When Na4CuPdF8 (P-1) (+1.2% biaxial strain in the (001) plane) is calculated with r2SCAN+D3(BJ)-ATM, the net spin moment is 0.1 μB per atom.
We ran DFT (PBE) on Fe6Co6PtNi (P4mm) (+1% biaxial strain in the (100) plane, other dimensions held) and found that its net spin moment is 2.0 μB per atom.
When Ta2VO6 (#136) is calculated with DFT (r2SCAN), the net spin moment is 0.0 μB per atom.
When Pb2RuTiO6 (#87) is calculated with DFT (PBEsol), the net spin moment is 0.2 μB per atom.
We ran hybrid DFT (HSE06) on H4NiO2BrCl (Cm) and found that its net spin moment is 0.2 μB per atom.
We ran DFT (PBE) on Co2SnWO7 (#8) and found that its net spin moment is 0.5 μB per atom.
We ran hybrid DFT (HSE06) on BaSrFeBiO6 (#216) (pressure: 4 GPa) (remark: not the ground state) and found that its net spin moment is 0.3 μB per atom.
When CoPd (P63/mmc) is calculated with DFT (PBE), the net spin moment is 1.1 μB per atom. As measured, CoPd (alloy, Fm-3m) has a saturation moment per atom of 1.165 μB (magnetic induction).
When TiVO4 (#31) (ε_biax = +1.5% in the (001) plane) is calculated with DFT (PBE), the net spin moment is 0.2 μB per atom.
We ran DFT (PBEsol) on NiCoIn (#194) (at the lattice parameters of NiAuIn) and found that its net spin moment is 0.5 μB per atom.
When Co3PdPt3 (#146) (at the lattice parameters of Co3PdNi3) is calculated with revPBE, the net spin moment is 0.9 μB per atom.
When W6CoCu (#200) is calculated with DFT (PBEsol), the net spin moment is 0.1 μB per atom.
We ran revPBE on VO2 (I4/mmm) and found that its net spin moment is 0.3 μB per atom.
When CoCu (P-3m1) is calculated with LAK, the net spin moment is 0.9 μB per atom.
When LaGd3O6 (#156) is calculated with r2SCAN+rVV10, the net spin moment is 2.1 μB per atom.
We ran DFT (PBEsol) on MnNi2Zn (#47) and found that its net spin moment is 1.1 μB per atom.
We ran DFT (r2SCAN) on Bi2Fe2Co2O9 (P21/c) and found that its net spin moment is 0.0 μB per atom.
When Cr3MnSi4 (#146) (ε_biax = +1.6% in the (0001) plane) is calculated with DFT (LDA) (remark: doubtful), the net spin moment is 0.1 μB per atom.
When MnRhIn2 (#225) (pressure: 3 GPa) is calculated with DFT (LDA), the net spin moment is 0.9 μB per atom.
When PrBi2O4Cl (#123) is calculated with PBE+U, the net spin moment is 0.2 μB per atom.
We ran DFT (LDA) on VReS4 (P-6m2) (on the lattice of WReS4) and found that its net spin moment is 0.0 μB per atom.
We ran DFT (PBEsol) on γ′-Fe4C and found that its net spin moment is 1.6 μB per atom.
When Co2GaSn (#123) (pressure: 9 GPa) is calculated with DFT (PBE), the net spin moment is 0.3 μB per atom.
When Ba2AsVO6 (#123) is calculated with DFT (PBE), the net spin moment is 0.0 μB per atom.